FeTaF6 [Fm-3m]; r2SCAN meta-GGA; mean atomic volume: 16 Å³ per atom
B4 MgSe; r2SCAN meta-GGA; mean atomic volume: 26 Å³ per atom
ScGaAlN3 [I4mm]; DFT (PBEsol); mean atomic volume: 10 Å³ per atom
YRhC2 [Amm2], -1% uniaxial strain parallel to [010]; HSE06 hybrid DFT; mean atomic volume: 13 Å³ per atom
ZrIrCoAl [F-43m]; DFT-LDA; mean atomic volume: 14 Å³ per atom
SrMoO4 [P2_1/m]; r2SCAN meta-GGA; mean atomic volume: 15 Å³ per atom; vs expt.: SrMoO4 (I41/a): volume = 14.59 Å³/atom (diffraction)
Ca2ScC3 [Immm]; HSE12; mean atomic volume: 17 Å³ per atom
HP-LaPdSn; SevenNet-l3i5 (machine-learned potential); mean atomic volume: 24 Å³ per atom
η-AuSn4 [Ccce], -0.8% uniaxial strain parallel to [100]; r2SCAN+SOC; mean atomic volume: 25 Å³ per atom; vs expt.: unstrained AuSn4 (Aea2): volume = 24.84 Å³/atom (diffraction)
Y2Ni4Si2AsP [Amm2]; HSE06 hybrid DFT; mean atomic volume: 15 Å³ per atom
BaCa2SeO6 [R-3], biaxially strained by -2% in the (0001) plane; PBE0; mean atomic volume: 14 Å³ per atom
NbAu3 [P4/nmm]; PET-OMat-S (machine-learned potential); mean atomic volume: 18 Å³ per atom
ordered In0.5Al0.5Te [Cm]; DFT-LDA; mean atomic volume: 29 Å³ per atom
CsTaOBrF3 [P1]; rVV10; mean atomic volume: 22 Å³ per atom
LiCdSb [F-43m]; r2SCAN+D3(BJ); mean atomic volume: 24 Å³ per atom
WSi3O8 [Immm]; SevenNet-l3i5 (machine-learned potential); mean atomic volume: 9 Å³ per atom